DFT results

Calculations on hexagonal Ba3SrGa4Si4 (space group P-6m2) (-2.25% uniaxial strain parallel to [0001]) with r2SCAN meta-GGA (remark: without LO-TO splitting) yield a highest-frequency Γ mode without LO–TO splitting of 350 1/cm.

Calculations on tetragonal Li2GaAlO4 (space group I-4) with DFT-LDA yield an E_form of -2.7 eV/atom.

With r2SCAN meta-GGA, we obtain for rhombohedral TlAsF6 (space group R-3) a c-axis lattice parameter of 7.525 Å, a ρ of 5.386 g/cm³ and a ⟨dNN⟩ of 1.896 Å. Measurements on it find a = 7.508, c = 7.674 Å (single crystal, 200 K, single-crystal X-ray diffraction).

With HSE06 hybrid DFT, we obtain for trigonal PdAuPtSn2 (space group P3m1) a DOS within ~0.2 eV of EF of 0.301 states/eV per atom, an elastic stiffness coefficient c11 of 159.8 GPa, an elastic stiffness coefficient c12 of 124.7 GPa, an elastic stiffness coefficient c13 of 93.11 GPa, an elastic stiffness coefficient c33 of 180.7 GPa and an elastic stiffness coefficient c44 of 0.25 GPa.

Calculations on tetragonal K2BeO2 (space group I4/mmm) with HSEsol yield an average electron effective mass of 0.50 mₑ.

Calculations on cubic LiNi3 (space group Pm-3m) with HSE06 hybrid DFT yield a net spin moment of 0.5 μB per atom.

With r2SCAN meta-GGA, we obtain for tetragonal W3Fe5 (space group P4/mmm) a ρ of 13.17 g/cm³, a ⟨dNN⟩ of 2.548 Å, a lattice constant a of 2.992 Å, a c-axis lattice parameter of 11.70 Å and an average distance from the Fe site to its first coordination shell of 2.712 Å.

Calculations on rhombohedral Sr2PtZn (space group R3m) with r2SCAN meta-GGA yield a softest optical mode frequency at q = 0 (negative if unstable) of 74.47 1/cm.

Calculations on rhombohedral ordered SnS0.6Se0.4 (space group R-3m) with DFT (PBEsol) yield an E_form of -0.5 eV/atom.

With PET-OMat-S (machine-learned potential), we obtain for delafossite CuAlO2 (space group R-3m) (-2% uniaxial strain parallel to [0001]) a mean atomic volume of 10 Å^3/atom. Experiment gives unstrained CuAlO2 (R-3m) a volume of 10.04 Å³/atom (diffraction).

Calculations on monoclinic CaPt3ZnAl (space group P2/m) with DFT (PBEsol) (remark: without LO-TO splitting) yield a highest-frequency Γ mode without LO–TO splitting of 345 1/cm.

With PET-OMat-S (machine-learned potential), we obtain for antiperovskite Sc3InN (space group Pm-3m) (-1.2% uniaxial strain parallel to [110]) (remark: without LO-TO splitting) a highest-frequency Γ mode without LO–TO splitting of 479 1/cm.